Simulation summary

NiPd in C2/m was studied in PBE, where its V/N equals 13.2 Å3/atom. C3Hf2Ta in C2/m (50% unlike-species pairs, C2/m ordering) was studied in PBEsol, where its V/N equals 11.8 Å3/atom. PtSb3Sc5 in P6_3/mcm (-1.5% equibiaxial strain in (0001)) was studied in PBE, where its lattice parameter a equals 8.591 Å, its lattice constant c equals 6.131 Å, its density equals 6.655 g/cm^3, its mean nearest-neighbor separation equals 2.871 Å, its shortest bond length from Sc to its first coordination sphere equals 2.703 Å and its longest Sc bond length in the first coordination shell equals 3.272 Å. Within PBE, Ni3Ru7 in Amm2 is found to have a V/N of 13.0 Å3/atom. C2Nb3Zr in Cm was studied in PBEsol, where its density equals 7.578 g/cm^3, its mean nearest-neighbor separation equals 2.189 Å, its lattice parameter a equals 11.45 Å, its cell parameter along the b axis equals 3.145 Å, its lattice constant c equals 5.453 Å and its β angle of the conventional unit cell equals 118.4 degrees. CdZnSSe in P3m1 (+3% biaxial strain in the (11-20) plane, other dimensions held) was studied in GLLB-SC, where its computed lowest direct bandgap equals 1.419 eV. In the lab, Cd0.5Zn0.5S0.5Se0.5 (wurtzite, P63mc) shows a band gap of 2.43 eV (film, 300 K, optical transmission). SSeSn2 in P4/mmm (keeping the Pb2SSe lattice) was studied in PBEsol, where its C44 equals 17.25 GPa. Within HSE06@PBE, Mg2ZrHfO6 in P4/mmm is found to have a computed lowest direct bandgap of 2.168 eV. LiH in Fm-3m (+1.5% uniaxial strain along [110]) was studied in PBE, where its elastic strain energy equals 0.353 meV/atom and its uniaxial stress σ (positive in tension) equals 1.360 GPa. Within LDA, WS2 in P63/mmc is found to have a mean electronic dielectric constant ε_∞ of 11.87. As measured, WS2 (3R, R3m) has an electronic permittivity of 6.8 (along c, from reflectance at 0.83 um, at liquid-nitrogen temperature). Within PBEsol, O5SbTa in Cmcm is found to have a frequency of the lowest Γ-point optical mode (negative values denote imaginary frequencies) of 47.50 cm-1. A sheet of GeBiInTe4 was studied in PBEsol (remark: doubtful), where its ionisation energy equals 5.22 eV. CsCdI3 in Pm-3m was studied in PBEsol, where its Poisson's ratio ν_H in the Hill approximation equals 0.302, its polycrystalline longitudinal sound velocity equals 2.698 km/s, its polycrystalline shear wave velocity equals 1.436 km/s and its Θ_D (elastic) equals 138.7 K. Zr3TiO8 in C222 (-2.25% biaxial strain in the (100) plane, other dimensions held) was studied in PBE+U, where its computed lowest direct bandgap equals 3.260 eV. CaLaAl2O6 in Fm-3m was studied in PBE, where its frequency of the lowest Γ-point optical mode (negative values denote imaginary frequencies) equals -32.61 cm-1. C2Hf2N3Nb3 in Imm2 was studied in r2SCAN, where its density equals 10.29 g/cm^3, its mean nearest-neighbor separation equals 2.223 Å, its lattice parameter a equals 3.169 Å, its cell parameter along the b axis equals 4.487 Å, its lattice constant c equals 15.92 Å and its average nearest-neighbor distance at the 6-coordinate Nb site equals 2.241 Å. Within HSE06, PbSrHf2O6 in P-6m2 is found to have a computed lowest direct bandgap of 4.029 eV. Within PET-OMat-S (machine-learned potential), Al3Ga2InN6 in Cm (+2.4% equibiaxial strain in (010)) is found to have a V/N of 12.2 Å3/atom. Within MACE-MPA-0 (machine-learned potential), Ba3Hf2O9Ta in P4/mmm is found to have a heat of formation of -3.36 eV/atom. In4P3Sb in Amm2 was studied in r2SCAN, where its lattice parameter a equals 4.286 Å, its cell parameter along the b axis equals 8.595 Å, its lattice constant c equals 12.15 Å, its density equals 4.999 g/cm^3 and its mean nearest-neighbor separation equals 2.593 Å. Within WC, MoTi in Pm-3m (remark: doubtful: it includes the strain energy of another functional's geometry) is found to have a ΔE relative to C2/m of -124.9 meV/atom. thortveitite (Sc2Si2O7) in C2/m was studied in PBEsol, where its electron band mass equals 1.91 mₑ. Within PBE, Au in Fm-3m is found to have a C44 of 39.45 GPa, a Poisson's ratio ν_H in the Hill approximation of 0.420, a polycrystalline longitudinal sound velocity of 3.103 km/s, a polycrystalline shear wave velocity of 1.149 km/s and a Θ_D (elastic) of 147.6 K. Measurements on it find a C44 of 42.1 GPa (cubic, single crystal), a Poisson's ratio of 0.44 (annealed), a longitudinal speed of sound of 3.24 km/s (approximate), a transverse speed of sound of 1190 m/s (fcc) and a Debye temperature of 164 K (calorimetric, from T-cubed law below 20 K). zinc blende SiSn (-4.5% equibiaxial strain in (111)) was studied in PBEsol, where its lattice parameter a equals 5.868 Å, its density equals 4.841 g/cm^3, its mean nearest-neighbor separation equals 2.530 Å, its shortest bond length from Sn to its first coordination sphere equals 2.530 Å, its longest Sn bond length in the first coordination shell equals 2.579 Å and its strain along the (111) plane normal equals 2.437 %. Within PBE+D3(BJ), ε-InSe in P-6m2 (-3% biaxial strain in the (0001) plane) is found to have a computed bandgap of 0.86 eV. Experiment gives unstrained InSe (P-6m2) a band gap of 1.31 eV (4 K, near-band-edge photoluminescence peak). As2Ga3P in I-4m2 was studied in GW (G0W0 from PBEsol), where its computed bandgap equals 1.33 eV. Ba2InVO6 in P-3m1 was studied in r2SCAN, where its max. atomic spin moment m_s equals 0.000 μB. FePdSi4 in R-3m was studied in r2SCAN, where its V/N equals 14.2 Å3/atom. Ni3B in Pnma (at 12 GPa) was studied in LDA, where its V/N equals 8.5 Å3/atom. As measured, Ni3B (Pnma) at ambient pressure has a volume of 9.48 Å³/atom (293 K, diffraction). HgSiN2 in R-3m (at 2.5 GPa) was studied in PBE+rVV10L (remark: doubtful), where its electronic DOS in a window of about ±0.2 eV centered on the Fermi energy equals 0.079 states/eV per atom. Within PBEsol, L10 CuNi in P4/mmm (-1% uniaxial strain parallel to [110]) is found to have a mean Fermi speed of 2.859 10⁵ m/s, an elastic strain energy of 0.304 meV/atom and a uniaxial stress σ (positive in tension) of -0.971 GPa. Within GLLB-SC, Zn8S7Se in Pm is found to have a computed bandgap of 3.10 eV.